In<sub>2</sub>GaAlSb<sub>4</sub> in Pmm2 / DFT (LDA) / atomic volume 30.8 Å^3/atom
La3ZnCdSn2 in Imm2 / DFT-HSE06 / atomic volume 30.0 Å^3/atom
chalcopyrite CdGeP<sub>2</sub> in I-42d / DFT-r2SCAN / atomic volume 22.5 Å^3/atom; vs experiment: volume = 22.15 Å³/atom (diffraction)
Lu<sub>2</sub>NbVO<sub>8</sub> in I-4 / PET-OMAD-S (machine-learned potential) / atomic volume 11.6 Å^3/atom
Lu<sub>3</sub>As<sub>2</sub>Bi in P-3m1 / rev-vdW-DF2 / atomic volume 24.9 Å^3/atom
KTlCl<sub>4</sub> in I4<sub>1</sub>/a / DFT-r2SCAN / atomic volume 30.8 Å^3/atom; vs experiment: volume = 30.33 Å³/atom (diffraction)
KBiTe<sub>2</sub> in R3m / DFT-r2SCAN / atomic volume 37.5 Å^3/atom
Cs<sub>2</sub>NaAlBrF<sub>5</sub> in I4mm / DFT-PBEsol / atomic volume 20.3 Å^3/atom